DFT results

PBE predicts that Ge substituting for As (site 1 of 2) in Ga2AsSb (Pmm2) (1 in 6) has a substitution energy of 0.92 eV.
PBE predicts that the point defect v<sub>N</sub><sup>0</sup> (site 1 of 6) in trigonal InGa<sub>5</sub>N<sub>6</sub> (P3m1) (36-atom cell) has an average nearest-neighbor outward relaxation at the defect site of -0.039 Å and a max. displacement of host atoms of 0.093 Å.
PBEsol gives face-centered cubic platinum an average volume per atom of 15.0 Å^3/atom. Experimentally, it has a volume of 15.08 Å³/atom (diffraction).
PBE+D3(BJ) gives a sheet of monoclinic germanium phosphide (C2/m) (1 layer) an electron affinity of 3.97 eV.
PBE gives the (010) surface of InSn (C2/m) (8.5 Å film) an E<sub>vac</sub> − E<sub>F</sub> of 3.77 eV.
PBEsol predicts that TaNb2WO8 (Cmm2) has a cell parameter a of 6.945 Å, a unit cell dimension b of 6.976 Å and a lattice parameter c of 5.705 Å.
PBE+D3(BJ) gives the point defect v<sub>Br</sub><sup>0</sup> in vacancy-ordered double perovskite rubidium hexabromotellurate (Fm-3m) (36-atom cell, from the pure elements) (remark: doubtful: it includes the strain energy of another functional's geometry) a defect formation enthalpy ΔH<sub>f</sub> of 2.00 eV.
PW91 gives the point defect Nb<sub>Ti</sub> (6-fold site) in rhombohedral bismuth sodium titanate (R3) (12.5% Nb) (remark: doubtful) a total magnetic moment per cell of 0.019 Bohr magnetons and a max. atomic spin moment m<sub>s</sub> of 0.005 Bohr magnetons.
PBE gives the point defect K<sub>Sr</sub> in tetragonal Sr<sub>2</sub>HfZrO<sub>6</sub> (I4/m) (1 in 8) a cell parameter a of 5.820 Å, a lattice parameter c of 8.353 Å, an average bond length at the dopant site (8 nearest neighbors) of 2.916 Å and a relative change in volume per atom of 0.667 %.
PBEsol gives monoclinic Ag<sub>2</sub>ZnSiSO<sub>3</sub> (Pc) (remark: doubtful) a reciprocal of the direction-averaged inverse hole effective mass of 1.840 m_0.
PBE gives a (110) film of RuAl (about 11 Å thick, with Ti for the outermost Al) an E<sub>vac</sub> − E<sub>F</sub> of 4.71 eV.
PBE predicts that the (001) surface of CuSe2 (Pnnm) (9.5 Å film) has a surface energy per unit area of 0.32 J/m2.